First-principles data

| Compound | Symmetry | Case | measured | Method | Result |
|---|---|---|---|---|---|
| Fe4AlSi3 | R3 | - | - | DFT (r2SCAN) | mean atomic volume 11 A^3/atom |
| triclinic CuS2Br6 | P-1 | (110) surface plane | - | r2SCAN+rVV10 | E_vac − EF 5.9 eV |
| hexagonal LuMn6Sn6 | P6/mmm | - | ordered moment = 2.15 μB (for Mn, 2 K, neutron diffraction) | DFT (r2SCAN) | maximum local magnetic moment 3.61 μ_B; magnetisation μ0M 0.00 T; magnitude of the spin polarisation P at the Fermi energy 0.00 %; energy gain of the FM state over the most stable alternative spin configuration -8 meV per magnetic atom |
| monoclinic La2Bi4O9 | C2 | - | - | hybrid DFT (HSE06) | calculated energy band gap 2.7 eV |
| tetragonal TlIn4 | I4/m | - | - | r2SCAN+rVV10 | degree of current spin polarization (negative when minority-spin dominated) 0.00 %; square root of the Fermi-surface average of v_F² 13.98 10⁵ m/s; min. plasma freq. over all directions 8.80 eV; resistivity scaling figure of merit ρ0 × λ 9.3 10⁻¹⁶ Ω m²; minimum ρλ over the transport axes 9.1 10⁻¹⁶ Ω m²; ρλ figure of merit along the least favorable axis 9.4 10⁻¹⁶ Ω m² |
| monoclinic PbAl2Br8 | C2/m | - | - | r2SCAN+rVV10 | ΔEf -1.2 eV per atom |
| tetragonal ScRu4Sn3 | I4/mmm | - | - | derived from Eliashberg theory (on r2SCAN's linear response, with PBEsol's spin-orbit correction) | clean-limit depairing current density 0.00 MA/cm² |
| trigonal BaCa2MgSi2O8 | P-3 | - | - | DFT (r2SCAN) | D_calc 4.08 g/cm³; signed distance to the hull of all other phases (positive above) -8 meV/atom; E_coh 6.12 eV per atom |